First-principles data

formula & symmetry & system & theory & remark & result & expt. \\
\hline
Pb2CdZnSe4 & P3m1 & - & optPBE-vdW & - & reciprocal of the direction-averaged inverse hole effective mass 0.728 m0 & - \\
HfNb2WC3 & R3m, No. 160 & P = 6 GPa & DFT-PBEsol & - & DOS within ~0.2 eV of EF 0.407 states/eV per atom & - \\
HfCo2NiSi5 & P3m1, No. 156 & -1.6% uniaxial strain parallel to [0001] & DFT-PBEsol & - & average volume per atom 13.7 Å^3/atom & - \\
V6WMo & P4/mmm & - & DFT-r2SCAN & - & DOS within ~0.2 eV of EF 1.393 states/eV per atom & - \\
Ag4In3Sn3 & P3m1, No. 156 & - & BEEF-vdW & - & DOS within ~0.2 eV of EF 0.353 states/eV per atom & - \\
YMn2Al2 & I4/mmm, No. 139 & - & DFT-r2SCAN & not the ground state; doubtful & average volume per atom 19.3 Å^3/atom & - \\
monoclinic AlNbO4 & - & - & WC & doubtful & effective mass of electrons 1.25 m0 & - \\
OII-HfO2 & - & under biaxial strain of +3% in the (001) plane & DFT-r2SCAN & - & calculated minimum direct band gap 4.052 eV & unstrained HfO2 (phase not stated): smallest direct gap 5.9 eV \\
CO2 & Pbcn, No. 60 & under biaxial strain of -2.25% in the (100) plane & rVV10 & - & average volume per atom 13.8 Å^3/atom & unstrained CO2 (Pa-3): volume 14.82 Å³/atom (150 K, diffraction) \\
TiPdAu & I4mm, No. 107 & - & DFT (LDA) & - & DOS within ~0.2 eV of EF 0.539 states/eV per atom; mean Fermi velocity ⟨vF⟩ 3.550 10⁵ m/s & - \\
Pu2C3-type Y2C3 & - & P = 4 GPa & vdW-DF3-opt1 & - & DOS within ~0.4 eV of EF 0.352 states/eV per atom & - \\
Sr2SnS3 & Immm, No. 71 & - & DFT-HSE06 & - & calculated band gap Eg 2.11 eV & - \\
AlB2N2P & P3m1, No. 156 & - & DFT-r2SCAN & - & strong optical absorption onset E_onset at 10 μm⁻¹ 3.591 eV; optical reflectivity at a wavelength of 589 nm 20.11 %; real refractive index (589 nm) 2.626; k (589 nm) 0.006; real refractive index (193 nm) 3.057; k (193 nm) 1.012 & - \\
PtSeO4 & Cmcm & - & DFT (LDA) & - & effective mass of electrons 0.49 m0 & - \\
Ge3Si2C & P3m1 & - & SevenNet-0 (machine-learned potential) & doubtful: it relaxed to a cell whose proportions differ from the given one's by over 8% & lowest optical phonon frequency at Γ (imaginary shown as negative) 55.48 cm-1 & - \\
CuAuLi8 & I4_1/a, No. 88 & under biaxial strain of -0.5% in the (001) plane & DFT-r2SCAN & - & length of lattice vector a 8.757 Å; cell parameter along the c axis 8.297 Å; calculated density 3.299 g/cm^3; avg. NN distance rNN 2.706 Å; minimum first-shell distance around Au 2.749 Å; distance from Au to its farthest first-shell neighbor 2.814 Å & - \\